DFT results

Calculations on BaMn$_{6}$O$_{12}$ (C2/m) with r²SCAN yield a cell volume per atom of 11.0 A^3/atom. With vdW-DF-cx, we obtain for dithallium sulfide (P31m) a cell volume per atom of 28.6 A^3/atom. As measured, Tl2S (R3) has a volume of 28.71 Å³/atom (diffraction). Calculations on AgInSnSe$_{4}$ (I$\bar{4}$) with r2SCAN+rVV10 yield a cell volume per atom of 27.8 A^3/atom. Calculations on LiMoS$_{2}$ (P$\bar{1}$) with r2SCAN+rVV10 yield a cell volume per atom of 15.2 A^3/atom. Measurements on LiMoS2 (P-1) find a volume of 15.02 Å³/atom (diffraction). Calculations on Li2PbGeO4 (I-42m) with HSE yield a cell volume per atom of 12.1 A^3/atom. With r2SCAN+rVV10, we obtain for Al4(P2S6)3 (C2) a cell volume per atom of 20.4 A^3/atom. Calculations on Sb4SeS2 (R-3m) with r2SCAN+D4 yield a cell volume per atom of 27.2 A^3/atom. With r2SCAN+rVV10, we obtain for AgCuHgSiS$_{4}$ (I$\bar{4}$) a cell volume per atom of 20.4 A^3/atom. Calculations on Co3CuN (Pm-3m) with r²SCAN yield a cell volume per atom of 10.3 A^3/atom. Calculations on Bi2GeO5 (Cmc21) with r2SCAN+rVV10 yield a cell volume per atom of 14.3 A^3/atom. In the lab, it shows a volume of 14.46 Å³/atom (diffraction). With r²SCAN, we obtain for CaAs$_{2}$O$_{6}$ (P$\bar{3}$1m) a cell volume per atom of 11.5 A^3/atom. Calculations on Sr$_{2}$PdAl$_{2}$ (C2/c) with r²SCAN yield a cell volume per atom of 27.1 A^3/atom.